Calculated properties

When HfZrPtCo (F-43m) is calculated with r2SCAN, the bulk elastic modulus is 163 GPa.

We ran r2SCAN on TlPbBr3 (No. 62) and found that its a is 8.451 Å, its cell parameter along the b axis is 4.609 Å, its cell parameter along the c axis is 17.39 Å, its mass density is 6.388 g cm⁻³, its ⟨d_NN⟩ is 3.098 Å and its min. NN distance for Pb is 3.022 Å.

When AlB2-type magnesium diboride is calculated with PBEsol, the volume is 9 Å³/atom. When MgB2 (P6/mmm) is measured, the volume is 9.68 Å³/atom (diffraction).

We ran PBEsol on In2Ga3AlAs6 (No. 5) (C2-type order, 36% pairs of dissimilar atoms) and found that its heat of formation is -0.3 eV/atom.

When strontium nickelate (No. 186) (-2.25% (11-20) biaxial strain, out-of-plane dimension fixed) is calculated with PBEsol (remark: doubtful), the average electron effective mass is 1.18 m_e.

When PdWS2Se2 (C2/m) is calculated with HSE06, the density of states within about 0.2 eV of the Fermi energy is 0.402 states/eV per atom.

We ran MACE-MPA-0 (machine-learned potential) on Ni5PtCu10 (Cmmm) and found that its heat of formation is 0.0 eV/atom.

We ran LDA on Nb6Mo5Pt (No. 71) and found that its density of states within about 0.4 eV of the Fermi energy is 0.622 states/eV per atom.

We ran r2SCAN on stannite copper zinc germanium selenide (No. 121) (uniaxial strain ∥ [110]: +2%) and found that its total energy per atom referenced to zero strain is 2.172 meV per atom and its axial stress under uniaxial loading (tensile positive) is 1.584 GPa.

We ran rev-vdW-DF2 on antimony telluride (No. 166) (+0.75% biaxial strain parallel to (10-10)) and found that its volume is 32 Å³/atom.

When Ti4Te3SeH4I4 (No. 160) is calculated with rVV10, the lowest optical phonon frequency at Γ (imaginary shown as negative) is 79.53 cm⁻¹.

When L12 PdCu3 (Pm-3m) (-1.5% uniaxial strain along [110]) is calculated with PET-OMat-S (machine-learned potential), the total energy per atom referenced to zero strain is 1.526 meV per atom and the axial stress under uniaxial loading (tensile positive) is -2.611 GPa.